[r²SCAN+U] NiFe3O5F in C2: V/N = 10.3 Å³/atom
[r²SCAN] CaMn3Ge in Pmma: ρ = 4.87 g/cm³, E_hull (compound itself excluded from the hull) = 38 meV/atom, cohesive energy E_c = 3.46 eV atom⁻¹, density of states at the Fermi level = 0.32 per eV per atom
[r²SCAN] LaMn2N2(0001) slab in P-3m1: WF = 2.89 eV
[r²SCAN+U] NiFe2SiO6 in P-1: V/N = 10.5 Å³/atom
[r²SCAN] Sc3RhB2 in P6_3/mmc: E_f = -0.52 eV atom⁻¹
[r²SCAN] Zn2HfO4 in Pmn21: V/N = 12.1 Å³/atom
[HSE] LaCoO3 in C2/c: V/N = 11.3 Å³/atom [measured: volume 11.11 Å³/atom (diffraction)]
[r²SCAN] Ti6CO2 in P-31m: incompressibility = 196 GPa
[r²SCAN] In2Si in C2/m, no spin: E_f = 0.01 eV atom⁻¹
[r²SCAN] Au4TaF5 in P2_1/m, NM calculation: ρ = 10.11 g/cm³, cohesive energy E_c = 4.64 eV atom⁻¹, density of states at the Fermi level = 0.113 per eV per atom
[r²SCAN+U] Y3NiO6 in P2_1/c: ρ = 5.15 g/cm³, E_hull (compound itself excluded from the hull) = 57 meV/atom
[r²SCAN] Ba2SnMo2N4 in P1: ρ = 5.14 g/cm³, E_hull (compound itself excluded from the hull) = 121 meV/atom, cohesive energy E_c = 4.90 eV atom⁻¹, density of states at the Fermi level = 0.38 per eV per atom
[HSE] Cs8MoAs14O4 in C2: calculated electronic band gap = 2.10 eV
[r²SCAN+U] Ti3SiO6 in P-1: E_f = -3.02 eV atom⁻¹
[GGA-PBEsol] Ti2TaC2 in P-3m1: elastic shear modulus = 49 GPa, modulus of elasticity = 134 GPa
[r²SCAN+rVV10] Ti4CO4 in P-3: magnetic moment = 0.00 μB/atom
[G0W0 from HSE06 with spin-orbit coupling] Bi2Te3 in R-3m, start: HSE06: energy margin of the topological classification (G0W0) = 0.56 eV, signed inversion gap at the G0W0 level (negative when bands are inverted) = -0.56 eV, lasting inversion energy from one-shot GW = -0.56 eV
[GGA-PBEsol] Co2Te3 in R-3: magnetic moment = 0.09 μB/atom
[r²SCAN] Ca2GaSnN3 in P2_1/m: calculated smallest direct band-gap energy E_g,dir = 1.74 eV
[r²SCAN] Mn2SiO4 in Fddd, gap: HSE06, wavelength: 589, thickness: 500: calculated Kane energy at the minimum direct band gap = 0.00 eV
[r²SCAN] SrCoGe in I4_1md: E_f = -0.23 eV atom⁻¹
[r²SCAN+rVV10] NbRuWTe6 in P-62c (remark: the magnetic order is undecided): magnetic moment = 0.00 μB/atom
[r²SCAN+rVV10] MoSe3 in P-1, no spin: ρ = 6.63 g/cm³, cohesive energy E_c = 3.85 eV atom⁻¹, density of states at the Fermi level = 0.611 per eV per atom
[r²SCAN+rVV10] C5H4O3N2S2 in P-1: elastic shear modulus = 10 GPa, modulus of elasticity = 27 GPa